{"compound": "Ca2NH (dicalcium nitride hydride)", "space_group": "R-3m", "method": "PET-OMat-S (machine-learned potential)", "cell volume per atom [Å3/atom]": 16.2, "experimental value": "Ca2NH (Fd-3m): volume 16.28 Å³/atom (293 K, diffraction)"}
{"compound": "FeSnMgF6", "space_group": "C2", "method": "r²SCAN", "cell volume per atom [Å3/atom]": 14.1}
{"compound": "SnPb4S3Se2", "space_group": "Cm", "method": "HSE", "cell volume per atom [Å3/atom]": 27.5}
{"compound": "InSbSe", "space_group": "Pm", "method": "rVV10", "cell volume per atom [Å3/atom]": 34.4}
{"compound": "body-centered cubic vanadium metal", "method": "PET-OMAD-S (machine-learned potential)", "cell volume per atom [Å3/atom]": 12.9, "experimental value": "volume 13.73 Å³/atom (diffraction)"}
{"compound": "ScYSe2", "space_group": "P-3m1", "method": "MS-PBEl", "cell volume per atom [Å3/atom]": 22.7}
{"compound": "AlHgSCl", "space_group": "P3m1", "method": "r²SCAN", "remark": "doubtful: it relaxed to a cell whose proportions differ from the given one's by over 8%", "cell volume per atom [Å3/atom]": 27.0}
{"compound": "SrAu3Si2", "space_group": "C2/m", "method": "PET-OMat-S (machine-learned potential)", "cell volume per atom [Å3/atom]": 20.6}
{"compound": "PbGaIO6", "space_group": "P312", "method": "r²SCAN", "cell volume per atom [Å3/atom]": 13.9}
{"compound": "Cu2Pt3Mo", "space_group": "P4/mmm", "method": "SevenNet-0 (machine-learned potential)", "cell volume per atom [Å3/atom]": 14.4}
{"compound": "ZnHg2S3", "space_group": "Cmc21", "method": "r²SCAN", "cell volume per atom [Å3/atom]": 23.6}
{"compound": "GaTi2Ge3", "space_group": "Amm2", "method": "PET-OMAD-S (machine-learned potential)", "cell volume per atom [Å3/atom]": 15.5}
{"compound": "Li2CdSiTeSe3", "space_group": "Cm", "method": "r²SCAN", "cell volume per atom [Å3/atom]": 25.4}
{"compound": "Al2GaNiPd2Hf3", "space_group": "Amm2", "method": "r²SCAN", "cell volume per atom [Å3/atom]": 16.6}
{"compound": "PdLaMg2", "space_group": "Cmcm", "method": "GGA-PBEsol", "cell volume per atom [Å3/atom]": 23.0}
{"compound": "In4AgLa5", "space_group": "P4/mmm", "method": "GGA-PBEsol", "cell volume per atom [Å3/atom]": 28.7}
{"compound": "Ga2Sc4O", "space_group": "I4/mmm", "method": "SevenNet-l3i5 (machine-learned potential)", "cell volume per atom [Å3/atom]": 18.8}
{"compound": "Ni4Nb3Ti", "space_group": "I4mm", "method": "PET-OMat-S (machine-learned potential)", "cell volume per atom [Å3/atom]": 14.4}
{"compound": "Sc2Sb2SeS5", "space_group": "Pm", "method": "r2SCAN+D3(BJ)", "cell volume per atom [Å3/atom]": 23.6}
{"compound": "Hg4Au3AgS4", "space_group": "P-1", "method": "PET-MAD-S 1.6 (machine-learned potential)", "cell volume per atom [Å3/atom]": 24.8}
{"compound": "Hg8S6TeSe", "space_group": "Cm", "method": "PET-MAD-S 1.6 (machine-learned potential)", "cell volume per atom [Å3/atom]": 27.7}
{"compound": "FeMoV2", "space_group": "Pmma", "method": "PET-OMat-S (machine-learned potential)", "cell volume per atom [Å3/atom]": 13.3}
{"compound": "InSr2As2", "space_group": "Cmc21", "method": "GGA-PBEsol", "cell volume per atom [Å3/atom]": 29.8}
{"compound": "Cd4Se3S", "space_group": "P-43m", "method": "GGA-PBEsol", "cell volume per atom [Å3/atom]": 27.3}